Simulation summary

cubic Sr₂AgBi (Fm3̄m, cubic)
functional: r²SCAN
volume per atom: 32.4 Å3/atom

monoclinic Cd₃SeTe₂ (C2/c, monoclinic)
functional: r²SCAN
volume per atom: 26.8 Å3/atom

rhombohedral ordered SnS₀.₅Se₀.₅ (R3m, rhombohedral)
functional: optPBE-vdW
volume per atom: 29.1 Å3/atom

monoclinic InGaAl₆P₈ (Cm, monoclinic)
functional: HSE
volume per atom: 21.0 Å3/atom

monoclinic Hg₂Be₃Se₃Te₂ (Cm, monoclinic), uniaxially strained by +2% along [010]
functional: r²SCAN
volume per atom: 23.9 Å3/atom

monoclinic V₅Pd (C2/m, monoclinic), (001) biaxial strain, ε = -1.5%
functional: r²SCAN
volume per atom: 13.2 Å3/atom

hexagonal La₂Zn₂SiGe (P6̄m2, hexagonal)
functional: GGA-PBEsol
volume per atom: 22.0 Å3/atom

orthorhombic SmPtGe (Cmcm, orthorhombic)
functional: GGA-PBEsol
volume per atom: 20.8 Å3/atom

cubic Ti₆Cd₂C (Fm3̄m, cubic)
functional: MACE-MPA-0 (machine-learned potential)
volume per atom: 16.3 Å3/atom

hexagonal NbMo₃S₂Se₆ (P6̄m2, hexagonal)
functional: GFN1-xTB (tight binding)
remark: doubtful: it relaxed to a cell whose proportions differ from the given one's by over 8%
volume per atom: 18.8 Å3/atom

tetragonal Mo₃Al₄ (I4/mmm, tetragonal)
functional: GGA-PBEsol
volume per atom: 15.0 Å3/atom

tetragonal HgWO₄ (I4₁/a, tetragonal)
functional: r²SCAN
volume per atom: 13.2 Å3/atom
experimental value: HgWO4 (C2/c): volume 13.47 Å³/atom (295 K, diffraction)

cubic Y₃Cr₅O₁₂ (Ia3̄d, cubic)
functional: GGA-PBEsol
volume per atom: 11.5 Å3/atom

orthorhombic NiAl₃ (Pmmm, orthorhombic)
functional: GGA-PBEsol
volume per atom: 13.9 Å3/atom

tetragonal Mn₂IrRh₂PtAl₂ (I4̄, tetragonal)
functional: r²SCAN
volume per atom: 13.8 Å3/atom

tetragonal Fe₂CoAlC (P4/mmm, tetragonal)
functional: MACE-MPA-0 (machine-learned potential)
volume per atom: 10.5 Å3/atom

MnAu4Mg3 (I4/mmm)
functional: GGA-PBEsol
volume per atom: 16.8 Å3/atom

Sc8Ru6CoRh (Cmmm), +1.5% uniaxial strain along [010]
functional: GGA-PBEsol
volume per atom: 15.9 Å3/atom

CdHg2S2Se (R3m)
functional: r2SCAN+D4
volume per atom: 26.8 Å3/atom

ScBiGa2O6 (P-3)
functional: GGA-PBEsol
volume per atom: 12.0 Å3/atom

rhombohedral MnPd₂Al₄ (R3̄m, rhombohedral)
functional: r2SCAN+rVV10
remark: doubtful
volume per atom: 15.2 Å3/atom

tetragonal Sm₂CrMoO₈ (I4̄m2, tetragonal), uniaxially strained by +1.5% along [001]
functional: GGA-PBEsol
volume per atom: 14.8 Å3/atom

orthorhombic WTiSi₂ (Pmn2₁, orthorhombic)
functional: PET-MAD-S 1.6 (machine-learned potential)
remark: doubtful: it relaxed to a cell whose proportions differ from the given one's by over 8%
volume per atom: 14.3 Å3/atom

triclinic C₂₆H₁₀F₂N₄S₂ (P1̄, triclinic), at 3 gigapascals
functional: r2SCAN+D3(BJ)
remark: doubtful: the cell isn't fully relaxed
volume per atom: 9.6 Å3/atom
experimental value: C26H10F2N4S2 (P-1) at ambient pressure: volume 11.63 Å³/atom (298 K, diffraction)

monoclinic Ir₃Sn₄ (C2/m, monoclinic), uniaxially strained by -1.2% along [100]
functional: PET-OMAD-S (machine-learned potential)
volume per atom: 19.7 Å3/atom

tetragonal CoPt₄Ni₃ (I4/mmm, tetragonal)
functional: SevenNet-0 (machine-learned potential)
volume per atom: 13.4 Å3/atom

cubic PrLi₂In (Fm3̄m, cubic)
functional: SevenNet-l3i5 (machine-learned potential)
volume per atom: 21.8 Å3/atom

tetragonal Ta₁₆Cu₂Au₂AlGa₃ (I422, tetragonal)
functional: PET-MAD-S 1.6 (machine-learned potential)
volume per atom: 16.9 Å3/atom

SnMoSe3Te (Pm)
functional: rev-vdW-DF2
volume per atom: 24.7 Å3/atom

trigonal AsSe₂ (P3̄m1, trigonal)
functional: GGA-PBEsol
volume per atom: 21.1 Å3/atom

Ti2RuNiBi2 (I-42d), +0.8% biaxial strain in the (001) plane
functional: PET-MAD-S 1.6 (machine-learned potential)
volume per atom: 19.4 Å3/atom

La2AgAs2O (C2/m), -0.8% uniaxial strain along [001]
functional: GGA-PBEsol
volume per atom: 21.5 Å3/atom